Calculated properties

- Ga2BPAs2 in Imm2: DFT-HSE06 calculated band gap 1.07 eV
- Ba2ZrSTe2Se in Immm: B3PW91 calculated band gap 1.01 eV
- CoSCl in C2/m, on the lattice of VSCl: rev-vdW-DF2 calculated band gap 0.77 eV
- vacancy-ordered double perovskite Cs2PtBr6 in Fm-3m: DFT-HSE06 calculated band gap 2.36 eV; vs experiment: optical gap = 1.88 eV (powder)
- hexagonal graphite (C), +1.5% uniaxial strain along [1-100], other dimensions held: rVV10 calculated band gap 0.00 eV; vs experiment: unstrained C (graphite, P63/mmc): band gap = 0.0 eV (0 K)
- tetragonal CaTiO3 perovskite, -2.25% uniaxial strain along [001]: SCAN0 calculated band gap 4.89 eV; vs experiment: unstrained CaTiO3 (Pnma): band gap = 3.2 eV (powder, 295 K, UV-vis absorption)
- Al2Ti2O7 in C2/c, at 6 GPa: DD-RSH-CAM calculated band gap 6.83 eV
- NbC2 in P6/mmm: HSEsol calculated band gap 0.00 eV